With DFT-r2SCAN, we obtain for BaSn4 (I-4m2, No. 119) a D_calc of 5.56 g cm⁻³, a formation energy ΔEcp relative to the most competing phases of 272 meV/atom, a cohesion energy of 3.16 eV per atom and a total density of states (TDOS) at EF of 0.66 per eV per atom.
With DFT-PBE, we obtain for ordered NaI0.75Br0.25 (Cmcm, No. 63) a volume per atom of 34.5 Å³/atom.
Calculations on K3Fe2Te4F (Imm2, No. 44) with r2SCAN linear response yield a magnon bandwidth from linear-response theory of 129 meV, a Curie-Weiss temperature from linear response of -1088 K and a linear-response magnon speed of 55.4 km s⁻¹.
Calculations on tungsten oxide tetrafluoride (WOF4) (P-1, No. 2) with r2SCAN+D4 yield a volume per atom of 14.2 Å³/atom. In the lab, WOF4 (C2/m) shows a volume of 14.86 Å³/atom (diffraction).